Simulation summary

Co1 N1 Na1 in P2_1/c; r²SCAN; E_f -0.10 eV per atom
Br6 Cd1 Sr2 in R-3m; vdW-DF3-opt2; theoretical E_gap 2.49 eV
CaSb2O6 in P63/mcm; r²SCAN; atomic volume 13.6 Å3/atom; vs measured: CaSb2O6 (P-31m): volume = 13.27 Å³/atom (294 K, diffraction)
Co1 Ge1 La1 in P2_13; PBE; shear modulus μ 20 GPa; Young's modulus (Y) 55 GPa
C3 Ca2 Na2 O9 in Amm2; PBE; theoretical density 2.53 g/cm3; formation energy with respect to competing phases -8 meV per atom; cohesion energy 5.68 eV per atom; vs measured: density = 2.61 g/cm³ (shortite, X-ray)
lanthanum trialuminide (LaAl3) in Pm-3m, treated as non-magnetic; PBE; theoretical density 4.14 g/cm3; cohesion energy 3.93 eV per atom; total density of states (TDOS) at E_F 0.45 per eV per atom; vs measured: LaAl3 (P63/mmc): density = 4.12 g/cm³ (X-ray density)
Al1 C2 Li1 O6 in R-3; r2SCAN+rVV10; shear modulus μ 64 GPa; Young's modulus (Y) 157 GPa
ordered W0.5Mo0.5F3 in P4/mmm, transition: Néel; r2SCAN+U fit to orders, Monte Carlo; antiferromagnetic ordering temperature T_N by total-energy mapping 295 K